NaAgCoBr4 [I-4]
functional: r2SCAN+U+rVV10
absolute value of the nuclear quadrupole coupling constant of bromine: 103 MHz
highest NQR transition frequency for Br: 58.7 MHz

MgCo(OH)2Cl2 [P3m1, No. 156]
functional: r2SCAN+U+rVV10 shifted to the HSE06 gap
long-wavelength index of refraction: 1.77
high-frequency dielectric constant ε∞: 3.13
refractive index at 589 nm: 1.79
Δn (long-wavelength limit): 0.007
birefringence at a wavelength of 589 nm: 0.004
Abbe number: 46

Pr2O2BrCl [P4mm]
functional: DFT (r2SCAN)
remark: 4f levels left out
E_hull: 6 meV atom⁻¹
mass density: 5.89 g/cm³

Ca3Y2ScSe6 [C2/m, No. 12]
functional: DFT (r2SCAN)
ρ × λ (worst axis): 29.0 ×10⁻¹⁶ Ω m²

CuAu12Zn7 [R-3, No. 148]
functional: DFT (r2SCAN)
calculated bandgap energy: 0.00 eV

PrGeSi [Imma]
functional: DFT (r2SCAN)
mean Bader charge on praseodymium atoms: 1.48 e
mean Bader charge on germanium atoms: -0.77 e
mean Bader charge on silicon atoms: -0.71 e

ZnSnP2O7 [P-1]
functional: DFT (r2SCAN)
heat of formation: -2.07 eV/atom

Sr5Ga2Bi6 [Pbam, No. 55]
functional: r2SCAN+rVV10
4d-projected local density of states at the Fermi level per eV per strontium atom: 0.034
4s-projected local density of states at the Fermi level per eV per gallium atom: 0.032
4p-projected local density of states at the Fermi level per eV per gallium atom: 0.021
6s-projected local density of states at the Fermi level per eV per bismuth atom: 0.004
6p-projected local density of states at the Fermi level per eV per bismuth atom: 0.10

GdAg3Br6 [C2]
functional: r2SCAN+rVV10
magnetization: 0.29 T

Ba2Ca2P2O [I4/mmm, No. 139]
functional: r2SCAN+rVV10
stiffness matrix element C11: 119 GPa
stiffness matrix element C12: 33.3 GPa
stiffness matrix element C13: 23.4 GPa
stiffness matrix element C33: 97.5 GPa
stiffness matrix element C44: 24.4 GPa
stiffness matrix element C66: 54.2 GPa

Mg3Au2Ge [P4/mmm, No. 123]
functional: DFT (r2SCAN)
density of states at the Fermi level: 0.29 per eV per atom

Y4PNS2 [P2/m, No. 10]
functional: DFT (r2SCAN)
atomic volume: 20.0 Å³ per atom

ScHf2Si2 [P4/mbm, No. 127]
functional: DFT (r2SCAN)
stiffness matrix element C11: 262 GPa
stiffness matrix element C12: 58.3 GPa
stiffness matrix element C13: 89.4 GPa
stiffness matrix element C33: 197 GPa
stiffness matrix element C44: 115 GPa
stiffness matrix element C66: 83.4 GPa

SrCrNiP2 [I-4m2, No. 119]
functional: DFT (r2SCAN)
d ln μ/d ln V of the magnetic moment μ: 1.26
incompressibility K: 76.5 GPa

BaLaPt2Zn2 [P-3m1]
functional: DFT (r2SCAN)
ρ × λ (worst axis): 23.6 ×10⁻¹⁶ Ω m²

Y2Fe2Ga2C [C2/m, No. 12]
functional: DFT (r2SCAN)
plasma energy: 2.52 eV
root-mean-square Fermi velocity: 2.68 ×10⁵ m/s
ρ0 × λ: 22.6 ×10⁻¹⁶ Ω m²
lowest plasma frequency ωp: 1.45 eV
highest plasma frequency ωp in any direction: 3.42 eV
resistivity–mean free path product along the best axis: 13.4 ×10⁻¹⁶ Ω m²

FeAu5 [P-62m, No. 189]
functional: DFT (r2SCAN)
3d-projected local density of states at the Fermi level per eV per iron atom: 0.80
5d-projected local density of states at the Fermi level per eV per gold atom: 0.082

Sc3AuC [I4/mcm]
functional: DFT (r2SCAN)
electric field gradient Vzz at C: -0.01 ×10²¹ V/m²

MnNi6Cu5 [P2/m]
functional: DFT (r2SCAN)
density of states at the Fermi level: 0.77 per eV per atom

Ta2VB2 [P4/mbm]
functional: DFT (r2SCAN)
Ta 5d orbital occupancy per atom: 3.9
occupied Ta 5d band center relative to the Fermi level: -2.84 eV
V 3d orbital occupancy per atom: 3.9
occupied V 3d band center relative to the Fermi level: -1.60 eV
B 2p orbital occupancy per atom: 2.6
occupied B 2p band center relative to the Fermi level: -3.67 eV

Mg2Pt3CuSi4 [P-4m2, No. 115]
functional: DFT (r2SCAN)
volume-normalized absorption cross section of a small nanosphere in water (400–700 nm): 30 μm²/μm³
volume-normalized absorption cross section of a small nanosphere in water (700–1350 nm): 3.9 μm²/μm³

SrLa5Mg4 [P4/mmm, No. 123]
functional: DFT (r2SCAN)
NN La–Mg separation: 3.42 angstrom
NN Sr–Sr separation: 4.00 angstrom

SnVO4 [Cmmm, No. 65]
functional: hybrid DFT (HSE06)
largest sphere-integrated V moment magnitude: 0.82 μB

C16H20Mo6N6NiO22 [P-1, No. 2]
functional: r2SCAN+rVV10
local magnetic moment on Ni: 1.66 μB

Co2O(PO4) [I41/amd]
functional: r2SCAN+U
real part of the dielectric function at 633 nm: 1.7
absorptive part ε2 of the complex permittivity for 633 nm light: 1.1

Lu4Rh7Ge6 [Im-3m, No. 229]
functional: DFT (r2SCAN)
atomic volume: 16.6 Å³ per atom
expt.: volume = 16.48 Å³/atom (diffraction)

BaLaSn3 [Cmcm, No. 63]
functional: DFT (r2SCAN)
mass density: 6.04 g/cm³

RbPaPo3 [P63/mmc]
functional: r2SCAN+rVV10
interband threshold energy Eib: 0.46 eV
αs (opaque sample): 68 %
fraction of daylight transmitted by a 10-nm-thick film: 56 %
spectral width of the indefinite-permittivity range: 0.00 eV
⟨ε2^inter⟩ (800–2500 nm): 5.3

LaRh2Si [Cmcm, No. 63]
functional: DFT (r2SCAN)
⟨ε2^inter⟩ (800–2500 nm): 31

MoMnSb [F-43m, No. 216]
functional: DFT (r2SCAN)
reflectance at 450 nm: 47 %
reflectance at 550 nm: 50 %
reflectance at 633 nm: 51 %
reflectance at 650 nm: 52 %

K2In2Te3 [C2/m]
functional: r2SCAN+rVV10
heat of formation: -0.88 eV/atom

MgPtZn [Imma, No. 74]
functional: DFT (r2SCAN)
G: 59.7 GPa
Young's modulus (Y): 155 GPa
Poisson's ratio: 0.30
mass density: 9.81 g/cm³
incompressibility K: 127 GPa
universal anisotropy: 0.71